First-principles data

Crystal; Space group; Case; Theory; Remark; Result; experimental value
15R-ZnS; R3m; point defect Bi_S (site 4 of 5), 1 of 20 replaced; MACE-MPA-0 (machine-learned potential); -; substitutional energy 3.23 eV; -
Ba4Ge2Se4TeS3; Pm; -; DFT-PBEsol; doubtful; electron effective mass 0.39 mₑ; -
monoclinic PbCdI4; P2/m; nanosheet, 1-layer slab; MACE-MPA-0+D3(BJ) (machine-learned potential); -; cleaving energy 0.20 J m⁻²; -
delafossite PtCoO2; -; (11-20) surface, 7.1 Å thick film; r2SCAN+rVV10; -; E_vac − EF 4.68 eV; -
monoclinic Cd2Zn2Se3Te; Cm; (010) surface, 8.4 Å thick film; DFT-PBEsol; -; ionisation energy 5.55 eV; -
TiRuO4; Cmmm; -; revPBE; -; "DOS near EF (about ±0.2 eV) 0.570 states/eV per atom; spin polarization ratio near the Fermi energy -37.15 %; largest single-site spin moment (m_max) 0.891 Bohr magnetons"; -
tetragonal LiTiO2; P4/mmm; (110) surface, 4.2 Å thick film; DFT-PBE; -; E_surf 0.64 J m⁻²; -
hexagonal TaMoC2; P-6m2; neutral point defect V_Ta, 36-atom supercell, referenced to the pure elements; PET-MAD-S 1.6 (machine-learned potential); -; E_f 4.87 eV; -
monoclinic Pt3Au; C2/c; (001) surface, 6.9 Å thick film; DFT-PBE; doubtful: it includes the strain energy of another functional's geometry; E_surf 1.19 J m⁻²; -
chalcopyrite CuInSe2; I-42d; (110) surface, 8.3 Å film; DFT-PBE; -; theoretical E_gap 0.60 eV; bulk CuInSe2 (I-42d): band gap = 1.05 eV (optical absorption)
monoclinic TaNbWSe4S2; Cm; -; PBE+D3(BJ); doubtful; DOS near EF (about ±0.2 eV) 0.223 states/eV per atom; -
trigonal WMoS4; P-3m1; point defect Cl_S (site 1 of 4), 12.5% Cl-doped; PBE+D3(BJ); -; "a 3.140 Å; unit-cell edge length c 24.57 Å; average nearest-neighbor distance at the 3-coordinate dopant site 2.575 Å; per-atom volume change ΔV/V0 0.876 %"; -
rhombohedral CrCo3O8; R-3m; nanosheet, 2L; PBE+D3(BJ); -; "DOS near EF (about ±0.2 eV) 0.760 states/eV per atom; largest single-site spin moment (m_max) 1.362 Bohr magnetons"; -
rhombohedral ScBS3; R-3c; -; MACE-MPA-0 (machine-learned potential); -; "Hill shear modulus 30.69 GPa; Hill Young's modulus EH 81.00 GPa; elastic constant C11 135.2 GPa; elastic constant C12 67.14 GPa; elastic constant C13 50.23 GPa; elastic constant C33 89.56 GPa"; -
triclinic InGaAl2Sb4; P1; point defect Pb_In, 1 of 4 replaced; DFT-PBEsol; -; "a 4.413 Å; b-axis lattice constant 7.680 Å; unit-cell edge length c 7.683 Å; average nearest-neighbor distance at the 4-coordinate dopant site 2.929 Å; per-atom volume change ΔV/V0 1.224 %"; -
InSc4GaN6; Cmmm; -; DFT-PBEsol; doubtful; electron effective mass 0.26 mₑ; -